Q: What does BLYP give for cerium tritelluride (CeTe3) (#63) (remark: it relaxed far from the starting structure)?
A: The V/N is 48.3 Å3/atom.
Measurements on CeTe3 (Ama2) find a volume of 31.13 Å³/atom (diffraction).

Q: What does r²SCAN+rVV10, corrected for spin-orbit coupling give for YbAs (Fm-3m)?
A: The ΔHf is -1.49 eV/atom.
Measurements on it find a formation enthalpy of -61.8 kcal/mol (NaCl structure).

Q: What does HSE06 give for yellow indium(I) chloride?
A: The V/N is 31.0 Å3/atom.
When it is measured, the volume is 29.56 Å³/atom (diffraction).

Q: What does DD-r²SCANH with spin-orbit coupling give for pyrite-type ruthenium disulfide (#205) (on the r2SCAN structure)?
A: The calculated energy gap is 1.31 eV.
In experiments on it, the band gap is 1.3 eV (single crystal, optical).

Q: What does r²SCAN+D3 give for hexaindium heptasulfide (In6S7) (#11)?
A: The calculated energy gap is 0.35 eV.
In experiments on it, the band gap is 0.64 eV (single crystal, electrical conductivity and Hall coefficient against temperature).

Task: estimate the r²SCAN+rVV10 result for rock-salt strontium oxide.
Answer: energy of cohesion 5.44 eV/atom
Experimentally, SrO (Fm-3m) has a cohesive energy of 1002 kJ/mol (heats of formation).

Task: estimate the B3LYP result for NaLiHSiB3O8 (#14).
Answer: single-crystal elastic constant C33 128 GPa, single-crystal elastic constant C44 31.3 GPa and single-crystal elastic constant C66 28.1 GPa

Q: What does revTPSS give for zinc arsenide (Zn3As2) (#137)?
A: The V/N is 19.9 Å3/atom.
In experiments on Zn3As2 (P42/nmc), the volume is 20.33 Å³/atom (diffraction).